Simulation summary

formula	space group	system	method	remark	result	observed
Sn$_3$GeO$_8$	Pmm2, orthorhombic	-	PBE	-	theoretical widest gap near the Fermi level 0.538 eV; theoretical gap between filled and empty levels 0.538 eV	-
Cs$_2$RbF$_3$	Fmmm, orthorhombic	biaxially strained by -1.2% in the (110) plane ({100} in cubic notation)	PBE0@PBE	-	theoretical widest gap near the Fermi level 8.009 eV; theoretical gap between filled and empty levels 8.009 eV	-
In2GaAlP4	I-4	-	PBE0@PBE	-	theoretical widest gap near the Fermi level 2.914 eV; theoretical gap between filled and empty levels 2.914 eV	Al0.25Ga0.25In0.5P (alloy, F-43m): band gap = 2.25 eV (disordered alloy, at direct-indirect crossover composition)
perovskite KNiF3	Pm-3m	neutral Ni vacancy, 40-atom cell	revPBE	-	theoretical widest gap near the Fermi level 0.735 eV; theoretical gap between filled and empty levels 0.000 eV	undoped KNiF3 (cubic perovskite, Pm-3m): band gap = 6.2 eV (approximate value)
Sc$_3$InN$_4$	P2/c, monoclinic	point defect $\mathrm{Ca_{Sc}}$ (site 3 of 3), 8.33% Ca-doped	PBEsol	-	theoretical widest gap near the Fermi level 1.079 eV; theoretical gap between filled and empty levels 0.000 eV	-
PbSiO$_3$	Pm-3m, cubic	-	HSE06@PBE	-	theoretical widest gap near the Fermi level 2.769 eV; theoretical gap between filled and empty levels 2.769 eV	-
ZrTi3O8	Pm	neutral O vacancy (site 8 of 8), 24-atom cell	PBEsol	-	theoretical widest gap near the Fermi level 2.850 eV; theoretical gap between filled and empty levels 0.298 eV	-
SiGe	P1, triclinic	point defect $\mathrm{Al_{Si}}$ (site 3 of 6), 1 of 12 replaced	LDA	-	theoretical widest gap near the Fermi level 0.271 eV; theoretical gap between filled and empty levels 0.000 eV	Si0.5Ge0.5 (alloy, amorphous): optical gap = 1.45 eV (film, hydrogenated a-Si,Ge:H, about 50 at.% Ge, glow discharge, Tauc plot)
Pb$_2$ZrTiO$_6$	I4mm, tetragonal	point defect $\mathrm{N_{O}}$ (next to 1 Zr), 1 of 18 replaced	PBEsol	doubtful: the moment doesn't fit the electron count, so bands are partly filled on this k-mesh	theoretical widest gap near the Fermi level 1.386 eV; theoretical gap between filled and empty levels 0.000 eV	-
Hf$_2$GeSiO$_8$	I-4, tetragonal	point defect $\mathrm{N_{O}}$ (next to 1 Ge), 12.5% N-doped	HSE06@PBE	doubtful	theoretical widest gap near the Fermi level 2.818 eV	-
Cu2PbO2	C2/c	Zn substituting for Cu (site 2 of 2), 25% Zn	WC	-	theoretical widest gap near the Fermi level 0.201 eV; theoretical gap between filled and empty levels 0.000 eV	undoped Cu2PbO2 (C2/c): band gap = 1.7 eV (powder, optical measurement)
β-Si3N4	P63/m	neutral O interstitial, 28-atom cell	GFN1-xTB (tight binding)	-	theoretical widest gap near the Fermi level 4.154 eV; theoretical gap between filled and empty levels 4.154 eV	undoped Si3N4 (amorphous): band gap = 5.0 eV (approximate value)